Calculated properties

We ran r2SCANh+SOC on Cu2SSc2Te3 (#5) (biaxially strained by +1.5% in the (100) plane) and found that its theoretical smallest direct gap is 1.137 eV, its energy relative to the unstrained cell is 3.054 meV/atom and its mean in-plane stress, positive in tension is 1.350 GPa.
We ran HSE on F3IPdRb2 (#38) and found that its theoretical smallest direct gap is 2.034 eV.
When GaN3ScY (#156) (uniaxially strained by +0.5% along [1-100]) is calculated with GLLB-SC, the theoretical smallest direct gap is 3.192 eV.
We ran DFT-LDA on CsLiMgO2 (#12) and found that its theoretical smallest direct gap is 3.942 eV.
We ran SCAN+rVV10 on BCaO3 (#1) and found that its theoretical smallest direct gap is 4.657 eV.
We ran r2SCAN+D3(BJ) on Cs3RbS2 (#115) and found that its theoretical smallest direct gap is 2.355 eV.
When AlGaIn3N5 (#160) is calculated with GW (G0W0@HSE06), the theoretical smallest direct gap is 1.268 eV.
When scheelite-type O4VY (uniaxially strained by +1% along [001]) is calculated with PBE0, the theoretical smallest direct gap is 5.161 eV. Experiment gives unstrained O4VY (I41/amd) a band gap of 3.5 eV.
When rock salt BrNa (#225) (+1.12% [110]/[001] shear strain) is calculated with HSE, the theoretical smallest direct gap is 5.317 eV, the energy relative to the unstrained cell is 0.108 meV/atom and the shear stress is 0.115 GPa. Experimentally, unstrained BrNa (Fm-3m) has a band gap of 7.7 eV (single crystal).
When Mg2Pb4S3Se3 (#12) (using the Pb4Cd2S3Se3 cell parameters) is calculated with HSE, the theoretical smallest direct gap is 1.313 eV.
We ran r²SCAN on Cu2HgSe4Si (#121) (biaxially strained by -1.5% in the (001) plane) and found that its theoretical smallest direct gap is 0.338 eV.
When 2H-Se2W is calculated with HSE, the theoretical smallest direct gap is 1.929 eV. In experiments on Se2W (P63/mmc), the smallest direct gap is 1.71 eV (2H, 77 K, A exciton transition energy, exciton binding not added).
We ran rVV10 on PSe4Y (#2) (under an applied pressure of 0.5 GPa) and found that its theoretical smallest direct gap is 0.894 eV.
When Na2Ga2OSe3 (C2) (+0.5% uniaxial strain along [010]) is calculated with PBEsol+D3, the theoretical smallest direct gap is 1.910 eV.
When 2H-S2Sn is calculated with DD-RSH-CAM, the theoretical smallest direct gap is 2.989 eV. Experimentally, it has a smallest direct gap of 2.88 eV (optical measurement).
When Ba3F3N (#11) is calculated with PBEsol+D3, the theoretical smallest direct gap is 1.579 eV.